Formula & Symmetry & System & Functional & Remark & Result & expt. \\
\hline
6H hexagonal perovskite Ta₂SrBa₃O₉ & - & - & HSE & - & unit cell dimension a 6.076 angstrom; length of lattice vector c 15.54 angstrom; ρ_calc 6.720 g/cm3; mean nearest-neighbor separation 2.138 angstrom; shortest center-to-vertex distance in the Ta coordination polyhedron 1.893 angstrom; longest center-to-vertex distance in the Ta coordination polyhedron 2.134 angstrom & a = 6.078, c = 15.336 Å (diffraction) \\
rock-salt YN & Fm-3m & +1.6% biaxial strain in the (110) plane & QSGW & - & calculated bandgap 1.4 eV & unstrained YN (Fm-3m): band gap = 1.5 eV \\
LiPt₅ & P4/mmm & in the Pt₅Cu lattice & r²SCAN & - & calculated bandgap 0.0 eV & - \\
NiCrCaAs₂ & I-4m2 & parallel spins & GGA-PBEsol & - & unit cell dimension a 3.853 angstrom; length of lattice vector c 11.62 angstrom; ρ_calc 5.786 g/cm3; mean nearest-neighbor separation 2.518 angstrom & - \\
CBr₃F₃Si & C2/m & - & vdW-DF-C09 & doubtful: it includes the strain energy of another functional's geometry & formation energy -1.3 eV/atom & - \\
SnZrHf₂Te₆S₂ & P2/m & - & SevenNet-l3i5 (machine-learned potential) & doubtful: it includes the strain energy of another functional's geometry & formation energy -0.8 eV/atom & - \\
Mo₅W₄Nb & P4/mmm & - & HSE & - & calculated bandgap 0.0 eV & - \\
lutetium pyrosilicate & C2/m & under 4.5 GPa & HSE & - & longest center-to-vertex distance in the Lu coordination polyhedron 2.253 angstrom; (V − V0)/V0 -2.752 % & - \\
Pb3Sc2Cr2As2O5 & I4/mmm & - & GGA-PBEsol & - & volume per atom 16 Å³/atom & - \\
A15 V3Sb & Pm-3n & - & DFT-LDA & doubtful: the average over energy may be far from the value at the Fermi level itself, and can even change the other way & density of states within about 0.2 eV of the Fermi energy 0.661 states/eV per atom & - \\
AuAgNi2In & R3m & - & MACE-MPA-0 (machine-learned potential) & without LO-TO splitting & highest phonon wavenumber at q = 0 (without LO–TO splitting) 205 cm⁻¹ & - \\
Pd₃Hf₅ & P4/mmm & - & PET-OMat-S (machine-learned potential) & - & Hill shear modulus 40.14 GPa; E_VRH 109.2 GPa; c11 176.3 GPa; c12 91.73 GPa; c13 117.7 GPa; c33 161.2 GPa & - \\
Cd₂K₂STeSe & Cm & (001) in-plane biaxial strain of -0.75% & HSE & - & longest center-to-vertex distance in the Se coordination polyhedron 2.754 angstrom; ε⊥ (normal to the (001) plane) 0.663 % & - \\
SnSr₂Ba₂S₅ & P1 & - & HSE & - & calculated bandgap 2.3 eV & - \\
Sn₃PdNi₃ & Cm & - & HSE & - & calculated bandgap 0.0 eV & - \\
Si₂C₃ & C2/m & +1% strain applied along the [100] axis & GFN1-xTB (tight binding) & - & volume per atom 11 Å³/atom & - \\